Calculated properties

Compound	Symmetry	Case	Functional	Result	lab value
Mn5BeB2	I4/mcm	-	r2SCAN	site magnetic moment (max.) 2.44 μB; μ_0M 1.38 T; magnitude of the spin polarisation P at the Fermi energy 14 %; energy change from FM to the most stable non-FM ordering 21 meV per magnetic atom	-
Mn4Ni5Cu6Al	No. 123	-	r2SCAN	mean atomic volume 11.8 Å^3/atom	-
Sr8Ni4O15	No. 47	element: H	r2SCAN	average binding energy of interstitial H 1.30 eV; volume expansion upon H insertion 2.1 %; moles of H atoms taken up per mole of host formula units 1	-
ScGa3O6	No. 12	-	r2SCAN	mean atomic volume 11.1 Å^3/atom	-
Ta2Ni8Cu2Zn5Al3	No. 187	-	r2SCAN	mean atomic volume 12.7 Å^3/atom	-
3C-BaOsO3	-	-	r2SCAN	mean atomic volume 13.1 Å^3/atom	-
La10ThCoNiSb11	No. 1	-	r2SCAN	enthalpy of formation -1.32 eV per atom	-
Ni9Sn	No. 123	-	PBEsol	enthalpy of formation -0.06 eV per atom	-
Rh3CuAl4	No. 123	-	r2SCAN	shear modulus 105 GPa; elastic modulus 267 GPa	-
PtGaTaTe5	P31m	-	r²SCAN+rVV10	enthalpy of formation -0.38 eV per atom	-
Mn2Pt	No. 63	-	r2SCAN	mean atomic volume 14.7 Å^3/atom	-
spinel CdIn2S4	-	-	r2SCAN	mean atomic volume 23.2 Å^3/atom	volume 22.48 Å³/atom (diffraction)
InW2N5	Pbam	-	PET-MAD, harmonic, on a structure that the potential relaxed and DFT didn't	MLIP-predicted lowest ω_opt(Γ) (< 0 if imaginary) 49 1/cm; maximum phonon frequency at Γ from a machine-learned interatomic potential (no NAC) 1085 1/cm; lowest vibrational wavenumber among modes that double the unit cell (machine-learned force field, negative when imaginary) 37 1/cm; frequency of the most unstable phonon mode with a machine-learned interatomic potential (negative, or 0 if all modes are stable) 0 1/cm; maximum phonon frequency (machine-learning potential) 1097 1/cm; first moment of the normalised phonon DOS from a machine-learned potential 384 1/cm	-
MgTi2VN4	No. 119	-	PBEsol	mean atomic volume 9.1 Å^3/atom	-
LiMnO2	No. 15	-	r²SCAN+U	site magnetic moment (max.) 3.31 μB; μ_0M 0.00 T; energy change from FM to the most stable non-FM ordering -25.1 meV per magnetic atom	LiMnO2 (Pmmn): ordered moment 3.69 μB (for Mn, 11 K, neutron powder diffraction)
In5Se	P321	no spin	r²SCAN+rVV10	enthalpy of formation -0.17 eV per atom	-